First-principles data

r²SCAN+rVV10 gives monoclinic C$_4$H$_4$BrN$_2$O$_3$Rb in P2$_1$/c a volume of 12.8 Å³ per atom. Experiment gives C4H4BrN2O3Rb (P21/c) a volume of 13.48 Å³/atom (293 K, diffraction).
r²SCAN+U gives Cs2KMnF6 in I4/mmm a volume of 18.5 Å³ per atom.
r2SCAN predicts that Sr3CuAu in C2/m has a volume of 33.8 Å³ per atom.
r2SCAN gives Ca5Al2P6 in Pbam a volume of 22.0 Å³ per atom.
r2SCAN gives hexagonal AlCuDy in P$\bar{6}$2m a volume of 18.8 Å³ per atom.
r2SCAN gives cubic Mn$_2$NiSe$_4$ in Fd$\bar{3}$m a volume of 20.0 Å³ per atom.
r2SCAN gives cubic PtIrTi$_6$ in Pm$\bar{3}$ a volume of 15.8 Å³ per atom.
r²SCAN+rVV10 predicts that SrNpAs2 in R-3m has a volume of 27.8 Å³ per atom.
r²SCAN+rVV10 predicts that SbI5Cl6 in P-1 has a volume of 35.5 Å³ per atom.
r2SCAN gives trigonal RuCu$_2$Sr$_3$O$_9$ in P$\bar{3}$m1 a volume of 11.7 Å³ per atom.
r2SCAN predicts that Li3HfV2S6 in C2/m has a volume of 16.7 Å³ per atom.
r2SCAN predicts that orthorhombic NiV$_5$ in Cmmm has a volume of 12.8 Å³ per atom.